WIn6O12 (R-3, No. 148), (0001) biaxial strain, ε = +4.5%
functional: PET-OMat-S+D3(BJ) (machine-learned potential)
elastic strain energy: 33.30 meV/atom
average of the two in-plane principal stresses (tension taken as positive): 8.571 GPa

InAlSiGeO7 (P1, No. 1)
functional: PBE
formation energy from the elements: -2.20 eV/atom

BiSbSe3, 2D form
functional: LDA
valence band maximum below the vacuum level: 5.76 eV

V6NaO15 (Cm, No. 8)
functional: r²SCAN
largest on-site spin moment: 0.470 μ_B

cotunnite (PbCl2) (Pnma, No. 62)
functional: PBEsol
static dielectric constant: 28.9
expt.: static permittivity 33.5 (C23, at 5 MHz)

ordered GeS0.75Se0.25 (Imm2, No. 44)
functional: rev-vdW-DF2
calculated density: 4.629 g/cm3
average nearest-neighbor distance ⟨d_NN⟩: 2.423 Å
a: 3.908 Å
cell parameter along the b axis: 7.825 Å
c: 10.93 Å
Ge-site bond length averaged over the 5 nearest neighbours: 2.698 Å

CoRhLu2C2 (Pmmm, No. 47), (100) biaxial strain, ε = +1.5%
functional: PBE
D(E) averaged from about 0.2 eV below to about 0.2 eV above E_F: 0.578 states/eV per atom

hexagonal-diamond Ge (P63/mmc, No. 194)
functional: PW91
cell volume per atom: 24.1 Å³ per atom
expt.: Ge (Fd-3m): volume 22.63 Å³/atom (298 K, diffraction)

ordered Cd0.5Zn0.5Te (I-42d, No. 122)
functional: PBE
bulk modulus B_0: 39 GPa

TaSi3C4 (P3m1, No. 156)
functional: MACE-MPA-0 (machine-learned potential)
formation energy from the elements: -0.16 eV/atom

AlNa2BC2 (P-6m2, No. 187), under 6 GPa pressure
functional: LDA
remark: doubtful; without LO-TO splitting
maximum zone-center phonon frequency (no LO-TO splitting): 1040 cm-1

WAsBr, 2D form, both in-plane lattice constants changed by +2%
functional: rev-vdW-DF2
elastic strain energy: 8.654 meV/atom
mean in-plane stress (σ_xx + σ_yy)/2 (negative in compression): 2.148 N/m

ZrSnO4 (P-3m1), +1.5% biaxial strain in the (0001) plane, other dimensions held
functional: LDA
calculated VBM–CBM gap: 1.97 eV

SnPbO2, 2D form, both in-plane lattice constants changed by +4%
functional: PBE0@PBE
remark: doubtful
CBM depth below vacuum: 2.71 eV

Pd3La (Pm-3m, No. 221), same cell size and shape as ScPd3
functional: SCAN
D(E) averaged from about 0.2 eV below to about 0.2 eV above E_F: 0.189 states/eV per atom
average v_F: 8.887 10⁵ m/s

wurtzite GaSb (P63mc), +1% biaxial strain in the (0001) plane
functional: r²SCAN
elastic strain energy: 2.000 meV/atom
average of the two in-plane principal stresses (tension taken as positive): 1.271 GPa